DFT results

Calculations on Al2YLaO6 (space group P4/mmm) with r2SCAN meta-GGA yield a volume of 10.4 Å³/atom. Calculations on Zn2Hg2CdSe5 (space group R3m) with SevenNet-l3i5 (machine-learned potential) yield a volume of 27.7 Å³/atom. With rVV10, we obtain for Zn4AtI7 (space group Cm) a volume of 33.1 Å³/atom. With HSE06 hybrid DFT, we obtain for ThZrTiO6 (space group Cm) (-1.6% uniaxial strain along [100]) a volume of 13.7 Å³/atom. With HSE06 hybrid DFT, we obtain for Ga2CuLiSe2S2 (space group C2) (remark: doubtful: two programs disagree under PBEsol) a volume of 20.9 Å³/atom. Calculations on VNi2Se6 (space group C2/m) with r²SCAN+rVV10 yield a volume of 20.0 Å³/atom. With r2SCAN meta-GGA, we obtain for IrUSi2 (space group Immm) (remark: doubtful) a volume of 17.9 Å³/atom. With GGA-PBEsol, we obtain for orthorhombic CsPbBr3 (space group Pnma) (-2.4% uniaxial strain along [010]) a volume of 36.5 Å³/atom. In experiments on unstrained CsPbBr3 (Pnma), the volume is 39.83 Å³/atom (diffraction). Calculations on Ir2Y7Te2 (space group Imm2) ((010) in-plane biaxial strain of +1.5%) with GGA-PBEsol yield a volume of 26.2 Å³/atom. Calculations on SnCaS2 (space group P4/nmm) (initial symmetry P21/m) with GGA-PBEsol yield a volume of 23.3 Å³/atom. Calculations on L10 NiPt with SevenNet-0 (machine-learned potential) yield a volume of 13.4 Å³/atom. Calculations on PdPt2Fe3 (space group P4/mmm) (parallel spins) with r2SCAN meta-GGA yield a volume of 13.9 Å³/atom.